CsNp(SO4)2 (P21/c): theory against experiment

Volume: lab: 15.29 Å³/atom (296 K, diffraction) | calculated: r2SCAN+U 15.46 Å³/atom; DFT-r2SCAN 15.43 Å³/atom